First-principles data

| Crystal | Space group | Case | Theory | Remark | Result | measured |
|---|---|---|---|---|---|---|
| trigonal CaCu₂S₂ | P3̄m1 | selenium substitutional on sulfur, site fraction 1/18 | HSE06 | - | computed widest gap near the Fermi level 2.398 eV; computed gap between filled and empty levels 2.398 eV | - |
| GaAl3N3P | Amm2 | neutral P vacancy, 64-atom cell | LDA | doubtful: the moment doesn't fit the electron count, so bands are partly filled on this k-mesh | net spin moment of the cell 0.753 μB; largest spin moment on one atom 0.108 μB | - |
| Ti5CuSb3 | P63/mcm | Ge substituting for Sb, 1 in 12 | HSE06 | - | density of states within about 0.4 eV of the Fermi level 0.496 states/eV per atom | - |
| hexagonal TaNi₃(101̄0) surface | P6₃/mmc | 8.8-Å-thick slab | PBEsol | doubtful: the cell's symmetry or starting geometry may have kept it from a lower structure | surface energy 2.65 J/m² | - |
| orthorhombic LiScTi₂O₆ | Pmc2₁ | neutral titanium-on-scandium antisite defect, 40-atom host supercell | WC | - | computed widest gap near the Fermi level 2.962 eV; computed gap between filled and empty levels 0.153 eV | - |
| trigonal AuCu₂Sn₃ | P3̄m1 | neutral oxygen in an interstitial position, vs. pure elements, 36 atoms/cell | PBEsol | - | formation energy -0.60 eV | - |
| orthorhombic ZrNi₅B₂(100) surface | Immm | 8.4-Å-thick slab | HSE06 | - | work function 4.36 eV | - |
| monoclinic CoPdNi₃(010) surface | Cm | 3.8-Å-thick slab | PBEsol | - | computed band gap 0.00 eV | - |
| ilmenite-type ZnSnO3 | R-3 | Be substituting for Zn, 1 in 8 | HSE06 | - | computed widest gap near the Fermi level 3.518 eV; computed gap between filled and empty levels 3.518 eV | undoped ZnSnO3 (R-3): optical gap 3.7 eV (at an unstated temperature, by optical absorption) |
| L12 Ni₃Ge | Pm3̄m | tin substitutional on germanium, site fraction 1/8 | LDA | - | density of states within about 0.4 eV of the Fermi level 0.716 states/eV per atom | - |
| CdI2 | - | sheet | LDA | - | electron affinity 3.96 eV | - |
| hexagonal FeGe | P6/mmm | Re substituting for Ge (site 2 of 2), 1 in 18 | HSE06 | - | density of states within about 0.4 eV of the Fermi level 0.337 states/eV per atom; spin polarisation near the Fermi level -2.65 %; net spin moment of the cell 44.19 μB; largest spin moment on one atom 2.669 μB | - |